First-principles data

MnFeCo4Ni2 intermetallic (P3m1), (0001) in-plane biaxial strain of -2%; PET-OMat-S (machine-learned potential); E_strained − E_unstrained: 8.343 meV/atom; mean in-plane stress (negative in compression): -5.228 GPa
Mo2Nb2S5Se3, two-dimensional (2D) nanosheet; PET-MAD-S 1.6 (machine-learned potential); formation energy from the elements: -1.02 eV atom⁻¹
Sr2MgWO6 (strontium magnesium tungstate) (P4/mbm); PBE (remark: doubtful); formation energy from the elements: -2.60 eV atom⁻¹
Sb2Se2Te, two-dimensional (2D) nanosheet; PBEsol (remark: doubtful); ionization energy: 5.44 eV
Sc2Cu2S3Se (C2); PET-OMat-S (machine-learned potential); volume per atom: 21.9 A^3/atom
WTiS2Se2 (P-6m2); GFN1-xTB (tight binding); lowest Γ-point phonon frequency excluding acoustic modes (imaginary reported as negative): 15.82 cm⁻¹
Al3PAsSb (P3m1), ε_biax = -4.5% in the (0001) plane, all other strains zero; LAK; E_strained − E_unstrained: 58.82 meV/atom; mean in-plane stress (negative in compression): -9.282 GPa
Be3HgS2Se2 (Pmm2); r2SCAN+SOC; m_e*: 0.30 m_0
Al3P2As (P3m1), ε_biax = -3.6% in the (0001) plane, all other strains zero; PET-OMAD-S (machine-learned potential); E_strained − E_unstrained: 35.47 meV/atom; mean in-plane stress (negative in compression): -8.007 GPa
SnSi5C6 (C2); GFN1-xTB (tight binding) (remark: doubtful); m_e*: 0.43 m_0
scandium aluminum nitride Sc4Al3N7 (R-3m), (0001) in-plane biaxial strain of -1%; PBEsol; volume per atom: 9.8 A^3/atom
AlB3N4 (Imm2); PBE0@PBE; calculated E_g: 4.63 eV
WGeC2 (P3m1), on the lattice of WSiC2; PBEsol; DOS within ~0.4 eV of E_F: 0.312 states/eV per atom
hexagonal close-packed zirconium; PBEsol; volume per atom: 22.5 A^3/atom; vs experiment: volume 23.28 Å³/atom (diffraction)
Mn3Si (trimanganese silicide) (Pm-3m), lattice fixed to that of Ni3Si; LDA; DOS within ~0.2 eV of E_F: 1.216 states/eV per atom; spin polarisation near the Fermi level: 36.11 %; maximum site-projected spin moment: 1.313 Bohr magnetons; vs experiment: unstrained Mn3Si (D0_3, Fm-3m): ordered moment 1.72 μB (for Mn, 4.2 K, C site)
Zn2Mn6BN (P4/mmm); MACE-MPA-0 (machine-learned potential); elastic modulus C44: 70.97 GPa
cubic cesium germanium triiodide; AM05; elastic modulus C44: 9.05 GPa; polycrystalline Poisson's ratio ν (Hill average): 0.242; aggregate compressional wave velocity V_P: 2.692 km/s; transverse sound velocity v_t of the polycrystalline aggregate: 1.571 km/s; Debye characteristic temperature from elastic data: 150.3 K
tin carbide Sn2C (P3m1); LDA (remark: doubtful: it includes the strain energy of another functional's geometry); formation energy from the elements: 0.63 eV atom⁻¹
HgZnSSe (R3m), ε_biax = +1% in the (0001) plane, all other strains zero; PBE; calculated direct band gap: 0.245 eV
SnS2 (tin disulfide) (I-42d); MACE-MPA-0 (machine-learned potential); elastic modulus C44: 13.93 GPa; polycrystalline Poisson's ratio ν (Hill average): 0.211; aggregate compressional wave velocity V_P: 2.468 km/s; transverse sound velocity v_t of the polycrystalline aggregate: 1.493 km/s; Debye characteristic temperature from elastic data: 158.6 K
scandium aluminum carbide ScAl3C3 (P6_3/mmc), uniaxially strained by -1% along [0001]; PBEsol; volume per atom: 11.4 A^3/atom; vs experiment: unstrained ScAl3C3 (P63/mmc): volume 11.68 Å³/atom (diffraction)
cubic scandium nitride; PBE; formation energy from the elements: -2.01 eV atom⁻¹; vs experiment: formation enthalpy -284.5 kJ/mol (single crystal, 298 K)
silver copper chloride AgCuCl2 (P3m1), (0001) in-plane biaxial strain of +3.6%; r2SCAN; m_e*: 0.28 m_0
strontium titanium hafnium oxide Sr3Ti2HfO9 (P4/mmm); revPBE+U; calculated E_g: 2.29 eV